{"compound": "Na₂LaBiS₄", "space_group": "No. 119", "method": "rev-vdW-DF2", "density [g/cm³]": 4.49}
{"compound": "Eu₂H₃S₃Cl", "space_group": "No. 6", "method": "r2SCAN+rVV10", "magnetic moment [μB/atom]": 1.56}
{"compound": "Ra₂AcSbO₆", "space_group": "No. 148", "method": "r2SCAN meta-GGA", "formation energy [eV/atom]": -2.76}
{"compound": "BaMnPdAs₂", "space_group": "No. 129", "method": "r2SCAN meta-GGA", "largest atomic moment [μB]": 4.13, "magnetisation [T]": 0.00, "size of the spin polarisation at Fermi level [%]": 0.0, "lead of parallel spins over the best other order [meV per magnetic atom]": -279}
{"compound": "HfTiN₂Cl₂", "space_group": "No. 11", "system": "gap: HSE06, wavelength: 450, thickness: 500", "method": "r2SCAN+rVV10 with independent particles and HSE06's gap, where absorption reaches 1 per μm", "photon energy at which absorption reaches 1 per μm [eV]": 2.08}
{"compound": "C15 NdMg₂", "method": "DFT (PBE)", "remark": "4f moments left out", "magnetic moment [μB/atom]": 0.00}
{"compound": "ThPt₅Sb", "space_group": "No. 166", "method": "r2SCAN meta-GGA", "magnetic moment [μB/atom]": 0.00}
{"compound": "CsNiCrF₆", "space_group": "No. 74", "method": "r2SCAN+U", "formation energy [eV/atom]": -2.88}
{"compound": "zinc cyanamide", "space_group": "No. 119", "method": "r2SCAN+rVV10", "magnetic moment [μB/atom]": 0.00}
{"compound": "Sr₂InTaO₆", "space_group": "No. 87", "method": "an optimally tuned hybrid with spin-orbit coupling", "calculated band gap [eV]": 6.61, "lab value": "Sr2InTaO6 (P21/c): band gap = 3.84 eV (powder, diffuse reflectance)"}
{"compound": "GdZnCl5", "space_group": "P4/n", "method": "r2SCAN meta-GGA", "volume [Å³/atom]": 27.4}
{"compound": "CsCaYCl₆", "space_group": "No. 216", "method": "DFT (PBE)", "density [g/cm³]": 2.51, "energy above competing phases [meV/atom]": 28, "cohesive energy [eV/atom]": 4.04}
{"compound": "chlorotrifluorosilane", "space_group": "No. 4", "method": "r2SCAN+rVV10", "density [g/cm³]": 2.28, "energy above competing phases [meV/atom]": 9, "cohesive energy [eV/atom]": 4.67}
{"compound": "Na₂Lu₂FeO₅", "space_group": "No. 1", "method": "r2SCAN+U", "density [g/cm³]": 6.82, "energy above competing phases [meV/atom]": 32}
{"compound": "NaTe", "space_group": "No. 55", "method": "r2SCAN+rVV10", "calculated band gap [eV]": 0.36}
{"compound": "KGeBr3", "space_group": "I4/mcm", "method": "r2SCAN+rVV10", "volume [Å³/atom]": 31.2}
{"compound": "Ni₉Bi", "space_group": "No. 12", "method": "r2SCAN meta-GGA", "density [g/cm³]": 9.58, "energy above competing phases [meV/atom]": 28, "cohesive energy [eV/atom]": 4.39, "states at Fermi level [per eV per atom]": 1.06}
{"compound": "Ag₅Hg₂Cl₉", "space_group": "No. 12", "method": "r2SCAN meta-GGA", "density [g/cm³]": 5.42, "energy above competing phases [meV/atom]": 18, "cohesive energy [eV/atom]": 2.35}
{"compound": "LiAl2SbO6", "space_group": "R3", "method": "r2SCAN meta-GGA", "density [g/cm³]": 4.90, "cohesive energy [eV/atom]": 5.38}
{"compound": "(POCl3)(Cl2)", "space_group": "P-1", "method": "r2SCAN+D4", "volume [Å³/atom]": 26.3}
{"compound": "Hf₂Ru₆B", "space_group": "No. 225", "method": "r2SCAN meta-GGA", "density [g/cm³]": 12.64, "cohesive energy [eV/atom]": 6.71, "states at Fermi level [per eV per atom]": 1.08}
{"compound": "hexagonal copper monosulfide", "method": "r2SCAN+rVV10", "density [g/cm³]": 4.80, "energy above competing phases [meV/atom]": 8, "cohesive energy [eV/atom]": 3.89, "states at Fermi level [per eV per atom]": 0.27, "lab value": "density = 4.6 g/cm³ (covellite), cohesive energy = 670.2 kJ/mol (298 K)"}
{"compound": "double perovskite Ca₂FeOsO₆", "method": "DFT (PBE)", "magnetic moment [μB/atom]": 0.20}
{"compound": "YbCuBi", "space_group": "No. 194", "method": "r2SCAN meta-GGA", "formation energy [eV/atom]": -0.54}